DFT results

Formula & Symmetry & System & expt. & Method & Remark & Result \\
\hline
Nd$_2$O$_2$S & P$\bar{3}$m1, no. 164 & - & band gap = 4.28 eV (optical band gap) & GW (G0W0@r²SCAN) & 4f levels left out & theoretical energy band gap 4.64 eV \\
CaMg$_{26}$O$_{27}$ & Fm$\bar{3}$m, no. 225 & - & - & r²SCAN+rVV10 & - & net spin moment 0.00 Bohr magnetons per atom \\
SiC & Pmc2$_1$, no. 26 & ion: Cu, by: interstitial, directions: 1 & - & a search for hops corrected in HSE06 (with a learned potential, which alone relaxed some or all structures) & here with no correction for the supercell's size & HSE06 migration barrier of interstitial Cu along the lowest-energy path 3.62 eV \\
La$_7$O$_6$(O$_2$)$_5$ & C2/m, no. 12 & - & - & r2SCAN & the magnetic order is undecided & net spin moment 0.04 Bohr magnetons per atom \\
La$_2$O$_2$(SeO$_4$) & C2/c, no. 15 & - & - & HSE06 & - & ΔH$_f$ -2.44 eV/atom \\
PdSn$_2$ & Fm$\bar{3}$m, no. 225 & - & PdSn2 (I41/acd): formation enthalpy = -150 kJ/mol (at 300 K, by direct drop calorimetry) & r2SCAN & - & ΔH$_f$ -0.34 eV/atom \\
In3AlAs4 & R3m & - & - & HSE06 & - & theoretical energy band gap 0.78 eV \\
BaAg$_2$TiS$_4$ & I222, no. 23 & - & - & r2SCAN & - & theoretical E$_g$ (direct) 0.59 eV \\
Mg6Zn5Ga2Sb2O18F2 & I-4 & - & - & r2SCAN & - & ΔH$_f$ -2.27 eV/atom \\
CaAgTlIn(001) surface & Pmma, no. 51 & - & - & the study of adsorption in HSE06 (starting from r²SCAN's structures) & - & HSE06 ΔE$_{ads}$(H) 0.32 eV; adsorption energy E$_{ads}$ of CO calculated with the HSE06 hybrid functional -0.42 eV; HSE06 adsorption energy difference E$_{ads}$(H) − E$_{ads}$(CO) 0.74 eV \\
YNiSn$_3$ & I4/mmm, no. 139 & - & - & r2SCAN & - & ΔH$_f$ -0.44 eV/atom \\
LaCo$_2$Al$_9$(11$\bar{2}$0) surface & P6/mmm, no. 191 & no spin & - & PBEsol & - & work function 4.16 eV \\
GdIn$_{12}$Al$_3$F$_{24}$ & Fmmm, no. 69 & - & - & HSEsol & - & theoretical energy band gap 3.42 eV \\
BaIrGe$_3$ & Cmmm, no. 65 & - & - & r2SCAN & - & shear modulus 35 GPa; Young's modulus (Y) 91 GPa \\
Ca$_3$Ga$_2$Te$_2$O$_{12}$ & I$\bar{4}$2d, no. 122 & - & - & r2SCAN & - & compression modulus 111 GPa \\
Rh2Pd2ZnIn3 & Pn-3m & (110) surface & - & RPBE & - & RPBE ΔE$_{ads}$(*H) -0.23 eV \\